Ca2Y6SbSe7 (No. 194)
functional: r²SCAN
shear modulus: 42 GPa
Young's modulus: 105 GPa

C40 CrSi2
functional: r²SCAN
shear modulus: 176 GPa
Young's modulus: 416 GPa
measured: shear modulus 153.3 GPa (single crystal), Young's modulus 354.6 GPa (single crystal)

TiTaO3N (No. 4)
functional: r²SCAN
shear modulus: 123 GPa
Young's modulus: 317 GPa

CaCuPt2O6 (No. 65)
functional: r2SCAN+U
shear modulus: 61 GPa
Young's modulus: 166 GPa

Sr2LaV2O7 (No. 139)
functional: r²SCAN
shear modulus: 85 GPa
Young's modulus: 218 GPa

Ba2AuBi (Fm-3m)
functional: r2SCAN+rVV10
shear modulus: 17 GPa
Young's modulus: 45 GPa

V3(O2)F13 (No. 11)
functional: r2SCAN+U+rVV10
shear modulus: 9 GPa
Young's modulus: 22 GPa

Tl3InSe4 (I-42m)
functional: r2SCAN+rVV10
shear modulus: 16 GPa
Young's modulus: 40 GPa